Formula	Symmetry	System	Theory	Result	lab value
AuCuBr6	R-3	-	HSE06	calculated lowest direct band-gap energy E_dir 0.648 eV; hole eff. mass (directional harmonic avg.) 0.688 m_0	-
CsSnH	Ama2	+0.75% shear, axes [010] and [100]	r²SCAN	calculated lowest direct band-gap energy E_dir 0.926 eV	-
In2BiSbS6	Pmn21	+0.75% biaxial strain parallel to (100)	HSE06	calculated lowest direct band-gap energy E_dir 2.441 eV; elastic strain energy 0.397 meV/atom; average of the two in-plane principal stresses (tension taken as positive) 0.346 GPa	-
cinnabar HgTe	-	-1% biaxial strain parallel to (11-20)	TASK	calculated lowest direct band-gap energy E_dir 1.359 eV	unstrained HgTe (F-43m): band gap = 0 eV (a semimetal, at an unstated temperature)
Cs2SrF4	I4/mmm	at a pressure of 4 GPa	LDA (VWN)	calculated lowest direct band-gap energy E_dir 5.798 eV	-
Ba2MgAl2As4	C2/m	-	mBJ	calculated lowest direct band-gap energy E_dir 1.039 eV	-
CdGeP2 chalcopyrite	-	-	HSE06	calculated lowest direct band-gap energy E_dir 1.703 eV	band gap = 1.72 eV
CdZn2Te3	P3m1	at a pressure of 1.5 GPa	GW (G0W0@HSE06)	calculated lowest direct band-gap energy E_dir 2.259 eV	-